Simulation summary

| Crystal | Symmetry | Case | Functional | Remark | Result | measured |
|---|---|---|---|---|---|---|
| LaMn$_{2}$GeSi | No. 107 | +1% biaxial strain in the (001) plane | DFT-PBEsol | - | out-of-plane strain ε$_{⊥}$ for the (001) orientation -1.070 % | - |
| Fe$_{6}$InGe | No. 123 | - | PET-OMat-S (machine-learned potential) | - | K$_{0}$ 126 GPa | - |
| Y$_{2}$Cu$_{2}$Al | No. 65 | - | BLYP | - | electronic DOS in a window of about ±0.2 eV centered on the Fermi energy 0.744 states/eV per atom | - |
| GeIn$_{4}$STe$_{6}$ | No. 164 | - | r²SCAN+rVV10 | - | length of lattice vector a 4.186 Å; c-axis length 23.31 Å; calculated density 6.242 g/cm³; nearest-neighbor distance averaged over all atoms 2.881 Å; minimum first-shell coordination distance d$_{min}$ of Ge 2.945 Å; largest Ge–ligand distance in the first coordination shell 2.945 Å | - |
| NbTa$_{2}$Ge$_{2}$Si$_{4}$ | No. 42 | - | DFT-HSE06 | - | heat of formation -0.38 eV/atom | - |
| Ge$_{5}$H$_{10}$N$_{2}$Te$_{2}$ | No. 15 | at 6 GPa | TPSSh | - | computed E$_{g}$ 2.52 eV | - |
| C$_{4}$O$_{2}$S$_{4}$ | No. 14 | at 1 GPa | r²SCAN+D3(BJ)-ATM | - | volume 15.7 Å^3/atom | C4O2S4 (P21/c) at ambient pressure: volume 17.27 Å³/atom (293 K, diffraction) |
| CuAl2-type FeGe$_{2}$ | - | +1.5% shear strain between [110] and [001] | DFT-r2SCAN | doubtful | strain energy E$_{s}$ 0.562 meV per atom; shearing stress (τ) 0.789 GPa | - |
| Bi2LaInO6 | R3 | - | MACE-MPA-0+D3(BJ) (machine-learned potential) | - | second-order elastic constant C$_{44}$ 28.66 GPa; VRH Poisson's ratio 0.407; isotropic aggregate V$_{P}$ 3.636 km/s; transverse sound velocity v$_{t}$ of the polycrystalline aggregate 1.441 km/s; Θ$_{D}$ (elastic) 193.6 K | - |
| Cs$_{2}$UO$_{4}$ | No. 65 | - | DFT-PBEsol | - | volume 26.2 Å^3/atom | - |
| ZnHfO$_{3}$ | No. 148 | - | DFT-r2SCAN | - | computed E$_{g}$ 4.64 eV | - |
| ordered Hf$_{1.5}$Ti$_{0.5}$N | No. 38 | +1% biaxial strain in the (001) plane, other dimensions held | OFR2 | - | electronic DOS in a window of about ±0.2 eV centered on the Fermi energy 0.449 states/eV per atom | - |
| InCoSb | F-43m | - | PBEsol+DMFT | - | computed E$_{g}$ 0.00 eV | - |
| ordered Nb$_{0.5}$Ta$_{0.5}$TiO$_{4}$ | No. 21 | - | DFT-PBEsol | - | total magnetic moment per atom 0.11 μ_B/atom | - |
| In$_{2}$AlP$_{2}$As | No. 8 | - | DFT-HSE06 | - | calculated density 4.437 g/cm³; nearest-neighbor distance averaged over all atoms 2.448 Å; length of lattice vector a 13.63 Å; lattice parameter b 4.103 Å; c-axis length 5.817 Å; β angle of the conventional unit cell 115.1 ° | - |
| Ti$_{5}$Ir$_{6}$Cu | No. 71 | - | HSEsol | - | volume 14.2 Å^3/atom | - |
| trirutile MgTa$_{2}$O$_{6}$ | - | -3% uniaxial strain along [110] | DFT-HSE06 | - | computed E$_{g}$ 4.55 eV | MgTa2O6 (P42/mnm): optical gap 4.28 eV (at an unstated temperature, from the absorption edge in transmission, on a single crystal) |
| Cr$_{7}$Ir | No. 123 | - | MGGAC | doubtful | electronic DOS in a window of about ±0.2 eV centered on the Fermi energy 0.442 states/eV per atom; electron spin polarization in an energy window around E$_{F}$ 50.04 %; maximum local spin moment 2.561 μ_B | - |
| CaPdAl$_{2}$Ge | No. 107 | - | DFT-HSE06 | - | electronic DOS in a window of about ±0.2 eV centered on the Fermi energy 0.181 states/eV per atom | - |
| Ca2Ir3As4 | P4mm | +1.5% uniaxial strain along [001], other dimensions held | DFT (LDA) | doubtful | electronic DOS in a window of about ±0.2 eV centered on the Fermi energy 0.406 states/eV per atom | - |
| Ti$_{9}$O$_{17}$ | No. 2 | +2% biaxial strain in the (010) plane | DFT-PBEsol | - | electronic DOS in a window of about ±0.4 eV centered on the Fermi energy 0.522 states/eV per atom; strain energy E$_{s}$ 8.874 meV per atom; mean biaxial stress (tension positive) 6.520 GPa | - |
| Y$_{3}$Co$_{3}$In | No. 63 | - | DFT-r2SCAN | - | K$_{0}$ 68 GPa | - |
| Y$_{3}$AlO$_{6}$ | No. 146 | at 3 GPa | DFT-PBEsol | - | static k value 15.8 | - |
| ZrCdAl2 | P4/mmm | - | DFT (LDA) | - | volume 17.6 Å^3/atom | - |